Computed values

LiNb2O5 in Cmcm, (130) surface / r2SCAN meta-GGA / E_surf 0.95 J/m^2
Sc3SnB (scandium tin boride) in Pm-3m / the Boltzmann equation for a metal (r2SCAN, scaled by Ziman's formula, with PBEsol's spin-orbit correction) / resistivity due to phonon scattering at 77 K, calculated with Ziman's formula 6.43 μΩ-cm
ThAlSbO6 in P312 / AMSET without the carriers' screening of phonons (r2SCAN's bands fitted to HSE06's, with spin-orbit coupling) / polar optical phonon (POP) fraction of intrinsic electron scattering at 900 K 98 % / AMSET peak σS² along the most favourable axis divided by σS² along the least favourable axis at equal n-type doping and 900 K 1.8 / AMSET-calculated best-axis power factor (PF) at 900 K, maximized over electron concentration 2.0 μW/(cm K²) / electrical conductivity at an electron concentration of 10¹⁹ cm⁻³ and 900 K (AMSET) 6 S/cm / electron mobility at n = 10¹⁹ cm⁻³ and 900 K (AMSET) 4 cm²/Vs
AuN5O14 in P2_1/c / r2SCANh / atomic volume 12.8 Å³ per atom [experiment: volume = 13.02 Å³/atom (293 K, diffraction)]